DFT results

Within GGA-PBEsol, Cd3BeSTe3 in R3m is found to have a lowest ω_opt(Γ) (< 0 if imaginary) of 24.70 cm⁻¹.
PdLaSb in F-43m was studied in r²SCAN, where its harmonic average of the effective mass of holes over crystal directions equals 0.175 m_e, its Hill-averaged shear modulus GH equals 34.91 GPa, its E_Hill equals 91.82 GPa, its C11 equals 144.8 GPa and its C12 equals 51.89 GPa.
Cu2RuSc2 in I4/mmm was studied in HSE, where its mean atomic volume equals 15.8 Å³/atom.
Within GGA-PBEsol, In3GaAs3Bi in R3m is found to have a Hill-averaged shear modulus GH of 24.04 GPa, an E_Hill of 62.42 GPa, a C11 of 88.30 GPa, a C12 of 36.88 GPa, a C13 of 29.73 GPa and a C33 of 94.61 GPa.
Within GGA-PBEsol, SrPtAl3 in I4mm is found to have a ρ(300 K) of 14.9 micro-ohm cm.
Within B1WC, ZrS3 (zirconium trisulphide) in P21/m ((001)-plane biaxial strain: -2.4%) is found to have a calculated minimum direct energy gap of 1.800 eV. Experimentally, unstrained ZrS3 (ZrSe3 type, P21/m) has a smallest direct gap of 2.57 eV (single crystal, E perpendicular to b, optical absorption).
Within rev-vdW-DF2, Ru2V in Immm ((100)-plane biaxial strain: +0.8%) is found to have a D(E) averaged from about 0.2 eV below to about 0.2 eV above EF of 1.385 states/eV per atom and an average Fermi velocity of 3.274 10⁵ m/s.
Within GGA-PBEsol, LaLuPS in R3m is found to have a C13 of 68.34 GPa, a C33 of 138.2 GPa, a C44 of 78.01 GPa, a ħω_p (directional average) of 4.797 eV, an intraband plasma energy for polarisation parallel to the basal plane of 4.699 eV and a ħω_p,c of 4.987 eV.
Within GGA-PBEsol, SiO2 in C2 (-2.4% biaxial strain in the (010) plane, other dimensions held) (remark: without LO-TO splitting) is found to have an ω_max(Γ) of 1198 cm⁻¹. In the lab, unstrained SiO2 (rutile (stishovite), P42/mnm) shows a highest zone-centre phonon of 967 cm⁻¹ (Raman scattering).
Within DFT-LDA, GaSb3Se3Te3 in Pm is found to have a mean atomic volume of 27.1 Å³/atom.
Within HSE, VCr2 in I4/mmm (remark: without LO-TO splitting) is found to have an ω_max(Γ) of 400 cm⁻¹.
Within HSE06+D3(BJ), BiS2 (bismuth disulfide) in P-1 is found to have a calculated minimum direct energy gap of 1.922 eV.
CoAg2Br4 in I-42m was studied in GGA-PBEsol, where its C33 equals 18.03 GPa, its C44 equals 7.73 GPa, its maximum zone-centre vibrational frequency of the computational cell equals 243.7 cm⁻¹, its max. atomic spin moment ms equals 2.327 μ_B, its Hill-averaged Poisson ratio equals 0.349 and its polycrystalline longitudinal sound velocity equals 2.000 km/s.
Within CHGNet 0.3.0 (machine-learned potential), arsenopyrite-type iridium dinitride ((010)-plane biaxial strain: -2.4%) (remark: doubtful) is found to have a mean atomic volume of 9.0 Å³/atom.
Within HSE06+D3(BJ), 1T-SiTe2 in P-3m1 (-1% uniaxial strain along [11-20]) (remark: without LO-TO splitting) is found to have an ω_max(Γ) of 363 cm⁻¹.
Hg2Tl2RbCsS4 in P2 was studied in r²SCAN, where its crystal density equals 5.463 g/cm3, its mean nearest-neighbor separation equals 2.671 Å, its unit cell dimension a equals 7.426 Å, its lattice parameter b equals 5.780 Å, its c equals 8.192 Å and its lattice angle β of the conventional cell equals 91.57 °.
Al2B2AsP3 in Pm was studied in AM05 (remark: doubtful), where its electron effective mass m* equals 0.54 m_e.
Within PET-MAD-S 1.6 (machine-learned potential), Cd2Pt3 in P-3m1 is found to have a mean atomic volume of 16.8 Å³/atom.
AgMoHf2 in P4/mmm was studied in r²SCAN, where its formation enthalpy equals -0.10 eV atom⁻¹.
Within LDA (VWN), CsRb2At3 in P-3m1 is found to have a harmonic average of the effective mass of holes over crystal directions of 0.924 m_e.
β-dimagnesium silicate was studied in r²SCAN (remark: without LO-TO splitting), where its ω_max(Γ) equals 945 cm⁻¹. In the lab, Mg2SiO4 (spinel, Fd-3m) shows a highest zone-centre phonon of 837 cm⁻¹ (powder, micro-Raman).
Within HSE, MnPb2I6 in P-31m is found to have a max. atomic spin moment ms of 4.552 μ_B.
Ni4SiAs3 in P-6m2 was studied in HSE, where its calculated bandgap energy equals 0.00 eV.
Within r²SCAN, CoZr2 in I4/mcm is found to have a formation enthalpy of -0.18 eV atom⁻¹. In experiments on it, the formation enthalpy is -79.19 kJ/mol (298 K, direct synthesis calorimetry).